DFT results

| crystal | space group | theory | remark | computed bandgap energy [eV] | observed |
|---|---|---|---|---|---|
| orthorhombic ZnBe2Te3 | Imm2, No. 44 | HSE06 | - | 2.6 | - |
| beta-TaON | - | r2SCANh | - | 3.1 | band gap 2.5 eV (approximate value) |
| NiGeO3 | R-3 | r2SCAN | - | 2.9 | - |
| hexagonal Sm3CuSiS7 | P6_3, No. 173 | HSE06 | 4f levels left out | 2.5 | - |
| spinel Fe2GeO4 | - | r2SCANh | - | 1.6 | optical gap 2.3 eV (spinel, single crystal, approximate, optical absorption edge) |
| ilmenite KSbO3 | - | r2SCAN | - | 3.6 | - |
| wurtzite-derived CdGeN2 | - | DD-r2SCANH with spin-orbit coupling | - | 2.6 | - |
| vacancy-ordered double perovskite Rb2HfCl6 | Fm-3m | HSE06 | - | 5.4 | - |
| trigonal Ge2As2Te5 | P-3m1, No. 164 | HSE06 | - | 0.5 | - |
| Mg3SbN | Pm-3m | HSE06 | - | 1.4 | Mg3SbN (Pm-3m): smallest direct gap 1.3 eV (film, 295 K, optical absorption onset) |
| Mg2Cd3Se5 | Cmc21 | HSE06 | - | 2.3 | - |
| orthorhombic Pb2ZrS4 | Pbam, No. 55 | evGW0 | - | 2.1 | - |
| ilmenite-type NaNbO3 | R-3 | HSE06 | - | 5.6 | NaNbO3 (Pbcm): band gap 3.4 eV (photoconductivity) |
| rhombohedral Sc3MoO6 | R-3, No. 148 | HSE06 | - | 3.0 | - |
| rhombohedral MgGa10O16 | R3m, No. 160 | DD-r2SCANH with spin-orbit coupling | - | 5.5 | - |
| orthorhombic MgIn2O4 | Pnma, No. 62 | HSE06 | - | 3.0 | - |
| orthorhombic Na2Mg3F8 | Cmcm, No. 63 | HSE06 | - | 8.5 | - |
| tetragonal TiSn4O10 | P4_2/mnm, No. 136 | HSE06 | - | 3.7 | - |
| cubic Gd3InO6 | Ia-3, No. 206 | HSE06 | - | 3.7 | - |
| tetragonal GaAlSb2 | P-4m2, No. 115 | HSEsol | - | 1.1 | - |
| cubic NaLi2Bi | Fm-3m, No. 225 | r2SCAN+rVV10 | - | 0.8 | - |
| cubic SrSiO3 | Pm-3m, No. 221 | HSE06 | - | 4.7 | - |
| cubic Ca6Sn2NF | Fm-3m, No. 225 | HSE06 | - | 0.6 | - |
| CuMgGaTe3 | C2221 | HSE06 | - | 1.7 | - |
| tetragonal NaIrGe2As | I4mm, No. 107 | r2SCAN | - | 0.0 | - |
| monoclinic Zn3Mo2O9 | P2_1/m, No. 11 | DD-r2SCANH with spin-orbit coupling | - | 5.8 | - |
| trigonal MgBe2N2 | P-3m1, No. 164 | HSE06 | - | 5.4 | - |
| tetragonal LiCrGeO4 | P4_122, No. 91 | HSE06 | - | 5.2 | - |
| rhombohedral Hg5Te4S | R3m, No. 160 | HSEsol | - | 0.0 | - |
| MgSiO3 | Pbcn | HSE06 | - | 6.6 | MgSiO3 (enstatite, Pbca): band gap 8.8 eV (300 K, normal-incidence specular reflectance) |
| tetragonal AgHg2GaSe4 | I-42m, No. 121 | HSE06 | - | 0.6 | - |
| cubic NaAu3O4 | Pm-3n, No. 223 | r2SCANh | - | 0.0 | - |